hexagonal Mo<sub>2</sub>SSe<sub>3</sub> (space group #187) (-1.5% biaxial strain parallel to (0001)) was studied in GFN1-xTB (tight binding) (remark: doubtful: it relaxed to a cell whose proportions differ from the given one's by over 8%), where its average electron effective mass equals 1.40 mₑ.
ZrNF (space group F-43m) (+1% uniaxial strain along [001], other dimensions held) was studied in DFT-PBEsol, where its wavenumber of the lowest-lying optical phonon at the Brillouin zone centre (negative if imaginary) equals 247.9 1/cm and its direction-averaged optical dielectric constant equals 6.851.
elpasolite Cs2NaSbCl6 was studied in r²SCAN+rVV10, where its calculated energy band gap equals 3.37 eV.
LiV<sub>2</sub>O<sub>4</sub> spinel (+0.75% biaxial strain parallel to (001)) was studied in CHGNet 0.3.0 (machine-learned potential), where its volume per atom equals 10.7 Å³/atom. Experimentally, unstrained LiV2O4 (Fd-3m) has a volume of 10.00 Å³/atom (295 K, diffraction).